Calculated properties

Calculations on yellow-phase SnCsI3 with DFT (r2SCAN) yield a formation enthalpy of -1.07 eV/atom.
With AM05, we obtain for Fe2As in P4/nmm, No. 129 a K0 of 175 GPa. In the lab, it shows a bulk modulus of 168.6 GPa (high-pressure synchrotron X-ray diffraction).
Calculations on 1T-SnSe2 in P-3m1, No. 164 with B3LYP (remark: it relaxed far from the starting structure) yield a theoretical minimum direct energy gap of 2.15 eV. Measurements on it find a smallest direct gap of 1.62 eV (CdI2 type (C6), direct transition, optical absorption).
With optB88-vdW, we obtain for orthorhombic perovskite HfSrO3 in Pnma, No. 62 a formation enthalpy of -3.67 eV/atom. As measured, HfSrO3 (Pnma) has a formation enthalpy of -426.26 kcal/mol (298 K).